Simulation summary

With PBE+D3(BJ), we obtain for trigonal Ga2SSe2 (P3m1) (under 3 GPa pressure) a mean atomic volume of 20 Å^3/atom. Calculations on hexagonal cesium iodide (P63/mmc) (under 1 GPa pressure) with PET-MAD-S 1.6 (machine-learned potential) yield a mean atomic volume of 53 Å^3/atom. As measured, CsI (Pm-3m) at ambient pressure has a volume of 47.62 Å³/atom (diffraction). Calculations on trigonal ordered Al0.5In0.5N (P3m1) with r2SCAN yield a mean atomic volume of 13 Å^3/atom. With GFN1-xTB (tight binding), we obtain for PbSi4C7 (P-6) a mean atomic volume of 15 Å^3/atom. Calculations on trigonal ordered Hg0.5Zn0.5S0.5Se0.5 (P3m1) with Stillinger-Weber (force field) yield a mean atomic volume of 24 Å^3/atom. Calculations on monoclinic Ti3W9Al4 (C2) with PBE yield a mean atomic volume of 16 Å^3/atom. Calculations on CaSnO2 (R3m) with PET-MAD-S 1.6 (machine-learned potential) yield a mean atomic volume of 17 Å^3/atom. With PBE+U, we obtain for LiCoMnO4 (Imma) a mean atomic volume of 10 Å^3/atom. With PBE+D3, we obtain for beta-LiPb a mean atomic volume of 22 Å^3/atom. In the lab, it shows a volume of 21.84 Å³/atom (diffraction). Calculations on tetragonal tungsten trioxide (P4/ncc) (under 2 GPa pressure) with vdW-DF-C09 yield a mean atomic volume of 13 Å^3/atom. In experiments on WO3 (P4/ncc) at ambient pressure, the volume is 13.74 Å³/atom (diffraction). With PBEsol, we obtain for orthorhombic ordered Hf0.5Zr0.5NbO4 (Amm2) a mean atomic volume of 11 Å^3/atom. With vdW-DF-cx, we obtain for tetragonal ordered K0.5Na0.5AlTe2 (I422) (ε_[001] = +1.5%, uniaxial) a mean atomic volume of 31 Å^3/atom. Calculations on L12 PdAu3 (Pm-3m) with r²SCAN+rVV10 yield a mean atomic volume of 17 Å^3/atom. Calculations on rutile GeO2 (P42/mnm) with r2SCAN yield a mean atomic volume of 9 Å^3/atom. As measured, it has a volume of 9.22 Å³/atom (diffraction). With PET-OMat-S (machine-learned potential), we obtain for Y3InAlN5 (Cm) a mean atomic volume of 14 Å^3/atom. Calculations on monoclinic ordered In0.5Al1.5Se3 (Cm) with PBEsol yield a mean atomic volume of 23 Å^3/atom. With PBE, we obtain for cubic SiC7 (P-43m) (biaxially strained by +1.6% in the (001) plane) a mean atomic volume of 7 Å^3/atom. With PBE+D3(BJ), we obtain for trigonal BiSbTe2 (P3m1) a mean atomic volume of 32 Å^3/atom. With PET-OMat-S (machine-learned potential), we obtain for tetragonal Hg3Sn2Se2Te3 (I4mm) (under 2 GPa pressure) a mean atomic volume of 28 Å^3/atom. With LDA, we obtain for rhombohedral Cu2Bi2AsNCl2 (R3m) (under 1.5 GPa pressure) a mean atomic volume of 18 Å^3/atom. With CHGNet 0.3.0 (machine-learned potential), we obtain for Ba2FeWO6 double perovskite (Fm-3m) (biaxially strained by +1% in the (001) plane) a mean atomic volume of 14 Å^3/atom. Measurements on unstrained Ba2FeWO6 (Fm-3m) find a volume of 13.46 Å³/atom (diffraction). Calculations on monoclinic ordered LaCl1.5Br1.5 (Pm) with PBEsol yield a mean atomic volume of 28 Å^3/atom. Calculations on Ti3NbNi2Al6 (P2/m) with PBEsol yield a mean atomic volume of 15 Å^3/atom. Calculations on InGaSb2 (P3m1) with PBE yield a mean atomic volume of 33 Å^3/atom.